BEEF-vdW run on In3Ga6As8Te (Cm), intermediate pair (remark: doubtful: it includes the strain energy of another functional's geometry) finished: E_int of the pair (< 0 for attraction) = 0.451 eV
SCAN run on ordered InP0.25As0.25Sb0.5 (P-4m2), neutral indium-on-antimony antisite defect, 32-atom host supercell finished: calculated highest occupied to lowest unoccupied eigenvalue gap = 0.000 eV
DFT (LDA) run on V7Sn (1 0 0) (I4/mmm), slab thickness = 6.4 Å (remark: doubtful: it includes the strain energy of another functional's geometry) finished: surface formation energy = 2.54 J/m^2
r2SCAN+D3(BJ) run on NiTe (R3m) finished: mean atomic volume = 20.7 Å³/atom; vs measured: NiTe (P63/mmc): volume 18.45 Å³/atom (diffraction)
DFT-PBEsol run on Ti4MnIr (P4/mmm), silver replacing iridium, substitution level 1/4 (remark: doubtful) finished: total spin magnetic moment of the cell = 0.000 μB
DFT (LDA) run on ScCr2AlS6 (R3) finished: calculated maximum bandgap in the neighbourhood of the Fermi energy = 0.540 eV, calculated highest occupied to lowest unoccupied eigenvalue gap = 0.540 eV
DFT-r2SCAN run on Nb3Cr3C (Fd-3m), titanium replacing niobium, substitution level 1/12 (remark: doubtful: the average over energy may be far from the value at the Fermi level itself, and can even change the other way) finished: electronic DOS in a window of about ±0.4 eV centered on the Fermi energy = 0.678 states/eV per atom
DFT-HSE06 run on MgRh2 (Fd-3m), iridium replacing rhodium, substitution level 1/16 finished: substitution energy E_sub = 0.19 eV
r2SCAN+SOC run on Ti3Te4 (1 1 0) (C2/m), slab thickness = 7.1 Å (remark: doubtful: it includes the strain energy of another functional's geometry) finished: surface formation energy = 0.68 J/m^2
MS1 run on 15R-SiC (R3m), Se substituting for Si (site 3 of 5), 1 in 35 (remark: doubtful: it includes the strain energy of another functional's geometry) finished: substitution energy E_sub = 6.18 eV
HSE06+D3 run on ordered Hf0.6Zr0.4S1.6Te0.4 (Cm), ultrathin sheet, 1 ML finished: nearest-neighbor distance averaged over all atoms = 2.574 Å, z_max − z_min of the atomic positions = 4.028 Å, unit-cell parameter a = 3.709 Å, lattice constant b = 31.93 Å
DFT-HSE06 run on ordered Cd0.5Zn0.5Se0.75Te0.25 (Pm), neutral interstitial lithium atom, 32 atoms per supercell, pure elements as reference (remark: doubtful: it includes the strain energy of another functional's geometry) finished: defect formation enthalpy ΔHf = 0.38 eV
r2SCAN+rVV10 run on CoPd2 (0 0 1) (I4/mmm), slab thickness = 16.6 Å finished: net spin moment = 0.92 μ_B/atom
DFT-HSE06 run on SrMoO4 (P2_1/c), vanadium replacing molybdenum, substitution level 1/4 finished: substitution energy E_sub = 0.82 eV
WC run on AlB2PAs2 (Imm2) (remark: doubtful: it includes the strain energy of another functional's geometry) finished: E_f = -0.13 eV atom⁻¹
DFT-HSE06 run on Y2NiIn, (110) surface slab, ca. 7 Å thick, in the ordered crystal's own setting, outermost In sites occupied by Ga finished: calculated bandgap = 0.00 eV
SCAN+rVV10 run on skutterudite ThPt4Ge12, neutral thorium self-interstitial, 34-atom host supercell finished: electronic DOS in a window of about ±0.4 eV centered on the Fermi energy = 0.348 states/eV per atom
DFT-r2SCAN run on Pd5Au4Ag2 (P-1), (010) surface, 9.6 Å film finished: surface formation energy = 1.43 J/m^2
HISS run on MgPt3 (Pm-3m) finished: electronic DOS in a window of about ±0.2 eV centered on the Fermi energy = 0.633 states/eV per atom, mean Fermi velocity ⟨vF⟩ = 5.930 10⁵ m/s
DFT-r2SCAN run on Mg3NiIn3Ge2 (P-62m) finished: electronic DOS in a window of about ±0.2 eV centered on the Fermi energy = 0.213 states/eV per atom
PET-OMat-S (machine-learned potential) run on Ca2AgSi3 (Fmmm), tin replacing silicon (site 2 of 2), substitution level 1/12 finished: substitution energy E_sub = 0.50 eV
DFT (LDA) run on Au3Ag3Ga (P6_3/m) finished: electronic DOS in a window of about ±0.4 eV centered on the Fermi energy = 0.281 states/eV per atom
SG4 run on HfSnS2 (R-3m), neutral sulfur vacancy defect, 36 atoms per supercell, pure elements as reference (remark: doubtful: it includes the strain energy of another functional's geometry) finished: defect formation enthalpy ΔHf = 3.65 eV
DFT-HSE06 run on CaY4Rh5 (P4/mmm), (110) surface, 7.2 Å film finished: calculated bandgap = 0.00 eV
r2SCAN+SOC run on Y3PtAl3Ge2 (P-62m), neutral germanium vacancy defect, 27 atoms per supercell, pure elements as reference (remark: doubtful: it includes the strain energy of another functional's geometry) finished: defect formation enthalpy ΔHf = 2.27 eV
DFT-PBEsol run on ThTlAuSe3 (Cmcm) finished: unit-cell parameter a = 4.183 Å, lattice constant b = 14.29 Å, cell parameter along the c axis = 10.74 Å, theoretical density = 9.009 g cm⁻³, nearest-neighbor distance averaged over all atoms = 2.771 Å, average distance between Se and its 3 nearest neighbours = 2.789 Å
HISS run on ordered GeS0.25Se0.75, boron replacing germanium (site 3 of 4) in a sheet, substitution level 1/16 finished: electron affinity χ = 3.42 eV
SG4 run on InAl2AsSb2 (1 0 0) (Imm2), slab thickness = 10.8 Å finished: electron affinity χ = 4.16 eV
DFT-HSE06 run on Sc4SnC2Se (P-6m2), neutral scandium vacancy defect (site 1 of 2), 32 atoms per supercell, pure elements as reference (remark: doubtful: it includes the strain energy of another functional's geometry) finished: defect formation enthalpy ΔHf = 6.89 eV
DD-r2SCANH run on ordered Sr0.25Ca0.75SnO3 (Pm), neutral oxygen vacancy defect (site 3 of 8), 40-atom host supercell finished: calculated maximum bandgap in the neighbourhood of the Fermi energy = 2.946 eV, calculated highest occupied to lowest unoccupied eigenvalue gap = 2.946 eV
optPBE-vdW run on CrFeAs (P-62m), Ni substituting for Cr, 1 in 9 (remark: not the ground state; doubtful: it includes the strain energy of another functional's geometry) finished: substitution energy E_sub = -0.08 eV
r2SCAN+rVV10 run on In7GaSe4S4 (P3m1), I substituting for S (site 2 of 4), 1 in 12 finished: substitution energy E_sub = 1.56 eV